Simulation summary

compound & space group & case & method & remark & result & measured \\
\hline
triclinic AgSb2Cl12 & P-1 & - & vdW-DF2 & - & near-Fermi-level density of states (DOS, window half-width ≈ 0.4 eV) 0.581 states/eV per atom & - \\
orthorhombic Sc10Sb3P5Te2 & Amm2 & - & PBEsol & - & near-Fermi-level density of states (DOS, window half-width ≈ 0.4 eV) 0.270 states/eV per atom & - \\
trigonal SrTlO6I & P312 & - & MN15-L & - & calculated VBM–CBM gap 2.44 eV & - \\
Mo2TiVO8 & Cmmm & - & PET-OMat-S (machine-learned potential) & not the ground state; doubtful: it relaxed to a cell whose proportions differ from the given one's by over 8%; without LO-TO splitting & highest phonon wavenumber at q = 0 (without LO–TO splitting) 809 cm⁻¹ & - \\
tetragonal KAu2P & I-42d & (001) plane strained biaxially by -0.75% & r2SCAN & - & strain along the (001) plane normal 0.555 % & - \\
monoclinic silicon carbide (SiC) & Cm & - & r2SCAN & - & near-Fermi-level density of states (DOS, window half-width ≈ 0.4 eV) 0.163 states/eV per atom & - \\
cubic NaPb4Ta3O12 & Im-3m & - & PBEsol & - & calculated VBM–CBM gap 2.18 eV & - \\
cubic KTO (KTaO3) & Pm-3m & - & PET-OMat-S (machine-learned potential) & - & shear modulus (VRH average) 120.7 GPa; Hill-averaged Young's modulus 297.1 GPa; C11 406.8 GPa; C12 73.14 GPa; C44 96.92 GPa; Poisson's ratio from the Hill-averaged bulk and shear moduli 0.231 & shear modulus 124 GPa, Young's modulus 316 GPa, C11 434.4 GPa (cubic perovskite, single crystal, Brillouin scattering), C12 103 GPa (cubic, single crystal, 298 K), C44 109 GPa (at room temperature), Poisson's ratio 0.27 \\
Lu4AuCu2Ga & R-3m & on the lattice of Sc4AuCu2Ga & PBEsol & - & C33 238.0 GPa; C44 43.12 GPa; Poisson's ratio from the Hill-averaged bulk and shear moduli 0.349; aggregate compressional wave velocity V_P 4.012 km/s; isotropic aggregate V_S 1.932 km/s; Debye characteristic temperature from elastic data 248.5 K & - \\
monoclinic Cd3Zn3S4Se2 & C2/m & - & LDA & doubtful: the gap is so narrow that the bands may be crossed or inverted & calculated VBM–CBM gap 0.05 eV & - \\
tetragonal MoRu5CoAl5 & I-4m2 & - & PET-OMat-S (machine-learned potential) & - & lowest zone-center optical phonon frequency (negative if imaginary) 120.7 cm⁻¹ & - \\
Zr2Ti2W3N7 & R3m & - & HSE06 & doubtful: it includes the strain energy of another functional's geometry & formation energy from the elements -0.90 eV atom⁻¹ & - \\